Calculated properties

compound, symmetry, case, lab value, method, remark, calculated band gap E_g [eV]
ordered InP0.5As0.5, R3m, "(11-20) face, 10.6 Å thick film", -, r2SCAN meta-GGA, -, 1.19
B1 Fe1, -, "thin (001)-oriented layer, ~8 Å thick, outermost Fe replaced by Ni", -, DFT (PBEsol), -, 0.00
Se1 Te2, C2, -, -, rVV10, -, 0.27
Hf1 N4 Si2, P2_1/m, -, -, DFT (PBE), -, 2.28
Mo1 N1 W1, P2/m, -, -, RPBE, -, 0.00
CrCS, Pmn21, -, -, HSEsol, doubtful: the cell's symmetry or starting geometry may have kept it from a lower structure, 0.00
Cd1 Pb1 S1 Te1, R3m, "(11-20) face, 6.3 Å thick film", -, HSE06@PBE, -, 2.50
rock-salt HfC, Fm-3m, -, -, AM05, -, 0.00
NiSbS, P213, "(001) surface, 8.9 Å film", "bulk NiSbS (P213): band gap 0 eV (metallic, no gap)", r2SCAN meta-GGA, -, 0.00
SnBiSbTe4, R3m, "sheet, 2 layers", -, DFT-LDA, -, 0.43
NaLiTaNbO6, R3, -, -, PBE0@PBE, -, 5.79
Hf1 S4 Sn1, C2/m, "nanosheet, 2 ML", -, PBE+D3(BJ), -, 0.33